Compound & Symmetry & Method & Remark & Result & experimental value \\
\hline
MgO & Fm-3m & DFT (r2SCAN) & - & theoretical lowest direct bandgap 5.63 eV & band gap 7.8 eV (magnesia) \\
tetragonal Mn$_{2}$B & I4/mcm, No. 140 & BEEF-vdW, with its ensemble's spread & - & ΔE$_{f}$ -0.39 eV/atom & formation enthalpy -91.6 kJ/mol (tetragonal, 298 K) \\
NaNO$_{2}$ & Imm2, No. 44 & r2SCAN+rVV10 & - & cohesive energy E$_{coh}$ 3.88 eV/atom & - \\
ZnGdCsTe$_{3}$ & Cmcm, No. 63 & rev-vdW-DF2 & in its own antiferromagnetic order & total magnetic moment per atom 0.00 μB per atom & - \\
cubic perovskite IrBaO$_{3}$ & - & vdW-DF-cx & - & total magnetic moment per atom 0.00 μB per atom & IrBaO3 (C2/m): net moment 0.006 μB/atom (a weak ferromagnet's, saturated only at 20 T, at 5 K) \\
perovskite TiYO$_{3}$ & Pnma, No. 62 & r2SCAN0 & - & a 5.687 Å; b lattice parameter 7.569 Å; c-axis lattice parameter 5.313 Å & a = 5.689, b = 7.609, c = 5.335 Å (293 K, diffraction, on the paper's own axes) \\
3R-CrCuO$_{2}$ & - & DFT-PBEsol & - & aggregate shear modulus 50.7 GPa; polycrystalline Young's modulus E 137 GPa; isotropic Poisson's ratio 0.356; elastic constant C$_{11}$ 187 GPa; elastic constant C$_{12}$ 80.3 GPa; elastic constant C$_{13}$ 161 GPa & C11 242 GPa (experimental value quoted from Aktas et al.) \\
beta-K2SO4-type Ba$_{2}$SiO$_{4}$ & - & PET-MAD (a learned potential that was trained on r2SCAN), at its own relaxed structure and not DFT's & - & mean atomic volume 16.0 Å^3/atom & volume 15.84 Å³/atom (diffraction) \\
Heusler GaHfPd$_{2}$ & - & DFT (r2SCAN) & - & a 6.378 Å & - \\
L21 AlTiCo$_{2}$ & - & optB88-vdW & - & Co spin moment 0.60 μ_B & ordered moment 0.35 μB (for Co) \\
defect chalcopyrite Ga$_{2}$ZnSe$_{4}$ & I$\bar{4}$, No. 82 & HSE06+D3 & - & theoretical bandgap 2.65 eV & band gap 2.2 eV (defect chalcopyrite, 298 K, approximate) \\
YbPO4 & I41/amd & DFT (LDA) & - & Yb spin moment 0.83 μ_B & - \\
tetragonal ZnF$_{2}$ & - & optB86b-vdW & - & ΔE$_{f}$ -2.41 eV/atom & formation enthalpy -764.4 kJ/mol (298 K, fluorine bomb calorimetry) \\
orthorhombic ZnSiN2 & Pna21 & vdW-DF-cx & - & a 5.246 Å; b lattice parameter 6.254 Å; c-axis lattice parameter 5.038 Å & a = 5.246, b = 6.28, c = 5.022 Å (powder XRD, on the paper's own axes) \\
α-MoSi$_{2}$ & I4/mmm, No. 139 & SCAN & - & elastic constant C$_{33}$ 531 GPa; elastic constant C$_{44}$ 200 GPa; elastic constant C$_{66}$ 191 GPa & C33 514.5 GPa, C44 204.2 GPa, C66 193.6 GPa \\
Cs2TlAgBr6 & Fm-3m & hybrid DFT (HSE06) & - & theoretical bandgap 0.14 eV & band gap 0.95 eV (double perovskite, direct, parity-forbidden transition) \\